| Compound | Space group | Functional | Mean atomic volume [Å3/atom] | observed |
|---|---|---|---|---|
| Ni2PSe | P-6m2 | DFT-PBE | 14 | - |
| CsScCl3 | P6_3/mmc | r2SCAN+rVV10 | 28 | volume = 28.28 Å³/atom (diffraction) |
| CuCd2GaTe4 | I-42m | r2SCAN+rVV10 | 31 | - |
| TiOF (titanium(III) oxyfluoride) | Pmmn | DFT (r2SCAN) | 12 | - |